First-principles data

Q: What does HSEsol give for intermetallic NdPd2Sn2 (I4/mmm) (-3% uniaxial strain along [100])?
A: The calculated band gap is 0.00 eV.

Q: What does HSE06+BSE give for AuAlS2 (P42/m)?
A: The binding energy of the lowest direct exciton is 1.075 eV, the energy of the lowest bright exciton is 4.132 eV and the refractive index at 589 nm with excitons is 2.217.

Task: estimate the r²SCAN result for Cu2GeS4Zn (Pmn21) (at 12 GPa).
Answer: onset of strong absorption (10 per μm) 2.797 eV, reflectance at 589 nm 26.08 %, refractive index at 589 nm 3.077, extinction coefficient at 589 nm 0.171, refractive index at 193 nm 2.624 and extinction coefficient at 193 nm 1.597
Measurements on Cu2GeS4Zn (I-4) at ambient pressure find a refractive index of 2.65 (at 886 nm, variable-angle spectroscopic ellipsometry).

Q: What does r²SCAN+rVV10 give for a sheet of FeCl3 (remark: not the ground state)?
A: The electron affinity is 6.56 eV.

Q: What does r²SCAN+SOC give for intermetallic Re5Ag3 (Cmm2) (on the lattice of Nb5Ag3)?
A: The density of states within about 0.2 eV of the Fermi level is 0.938 states/eV per atom.

Q: What does r²SCAN give for Ta2Si3 (tantalum silicide) (C2/m) (on the lattice of Ta2Al3)?
A: The mean distance to the nearest neighbour is 2.647 Å and the mean distance from the Si site to its 12 nearest neighbours is 2.871 Å.

Q: What does PET-OMAD-S (machine-learned potential) give for CdZn3Se3Te (R3m)?
A: The elastic constant C44 is 18.68 GPa, the Poisson's ratio (Hill average) is 0.324, the longitudinal speed of sound in a polycrystal is 3.889 km/s, the transverse speed of sound in a polycrystal is 1.983 km/s and the elastic Debye temperature is 225.8 K.

Task: estimate the MS2 result for SrGaSiH (P3m1) (-1.2% biaxial strain in the (10-10) plane).
Answer: calculated smallest direct gap 1.450 eV

Task: estimate the HSE06 result for CsRbLi2GeO4 (P-1).
Answer: calculated smallest direct gap 5.559 eV

Task: estimate the PBEsol+DMFT result for intermetallic Fe6Al2SnPb3 (Imm2) (at 9 GPa).
Answer: largest lasting moment of a d shell in the paramagnet 1.528 μB, largest instantaneous moment of a d shell 2.161 μB and mass enhancement of the quasiparticles 3.925

Task: estimate the PET-OMat-S (machine-learned potential) result for AgCuGeHgS4 (Ama2).
Answer: bulk modulus 53 GPa

Q: What does HSE06 give for SiO2 (P1)?
A: The calculated smallest direct gap is 7.570 eV.
Measurements on SiO2 (P42/mnm) find an optical gap of 8.75 eV (single crystal, 290 K, optical absorption threshold).

Task: estimate the r²SCAN result for Pb2ScBiO6 (Fm-3m).
Answer: mean electron mass 0.44 electron masses

Q: What does rVV10 give for C10H2F4O2S (P-1)?
A: The calculated band gap is 2.63 eV.

Task: estimate the rev-vdW-DF2 result for MnPt2Se6 (C2/m) (spins alternating (010) planes).
Answer: largest spin moment on one atom 2.963 μB and energy relative to the ferromagnetic start 9.79 meV per Mn atom

Q: What does SevenNet-0 (machine-learned potential) give for NiZn2Cu4 (R3m)?
A: The lowest optical phonon at the zone centre (negative if imaginary) is 38.85 cm⁻¹.